Calculated properties

Calculations on CsCrTe₂ (R3m, no. 160) (at 1.5 GPa) with DFT-PBEsol yield an atomic volume of 30 A^3/atom. Calculations on C₁₀H₆I₂N₂O₄ (P-1, no. 2) with r2SCAN+D4 yield an atomic volume of 13 A^3/atom. Calculations on CoAu₃Sn₄ (P-3m1, no. 164) with DFT-r2SCAN yield an atomic volume of 21 A^3/atom. Calculations on Pb₃S₂Se (C2/c, no. 15) with WC yield an atomic volume of 27 A^3/atom. Calculations on rock-salt YN (Fm-3m) (-0.8% biaxial strain in the (110) plane) with revM06 yield an atomic volume of 15 A^3/atom. Experimentally, unstrained YN (Fm-3m) has a volume of 14.65 Å³/atom (diffraction). With PET-MAD-S 1.6 (machine-learned potential), we obtain for HfZrS₃ (C2/m, no. 12) an atomic volume of 20 A^3/atom. Calculations on Cs₂BeSi (Cmcm, no. 63) with PET-OMat-S (machine-learned potential) yield an atomic volume of 36 A^3/atom. With DFT-HSE06, we obtain for Ba₃Sr₂CaPd₃Ag₃ (C2, no. 5) (+2% biaxial strain in the (100) plane) an atomic volume of 32 A^3/atom. With MACE-MPA-0 (machine-learned potential), we obtain for SrAl₂P₂ (P6₃/mmc, no. 194) an atomic volume of 23 A^3/atom. With DFT-PBEsol, we obtain for manganese monoboride (I4₁/amd, no. 141) (at 10 GPa) an atomic volume of 8 A^3/atom. As measured, MnB (Pnma) at ambient pressure has a volume of 8.59 Å³/atom (300 K, diffraction). Calculations on Cs2PtI6 (Fm-3m) (+0.75% biaxial strain in the (111) plane) with DFT-PBEsol yield an atomic volume of 40 A^3/atom. Experiment gives unstrained Cs2PtI6 (Fm-3m) a volume of 38.59 Å³/atom (diffraction). With r2SCAN+rVV10, we obtain for TiIr (P4/mmm, no. 123) (-1.6% uniaxial strain along [110]) an atomic volume of 15 A^3/atom. Experiment gives unstrained TiIr (P4/mmm) a volume of 14.74 Å³/atom (diffraction). Calculations on ZrNbSi (P-62m) with DFT-PBEsol yield an atomic volume of 18 A^3/atom. With DFT-PBEsol, we obtain for CoRu₅Sn₆ (C2/m, no. 12) (+1.2% biaxial strain in the (001) plane) an atomic volume of 19 A^3/atom. With GFN1-xTB (tight binding), we obtain for Ti₃TaC₃ (Cmcm, no. 63) (-0.8% biaxial strain in the (010) plane) an atomic volume of 10 A^3/atom. With rVV10, we obtain for C₁₀H₁₂N₂ (Cc, no. 9) (at 1 GPa) (remark: doubtful: the cell isn't fully relaxed) an atomic volume of 8 A^3/atom. In the lab, C10H12N2 (Cc) at ambient pressure shows a volume of 8.86 Å³/atom (100 K, diffraction).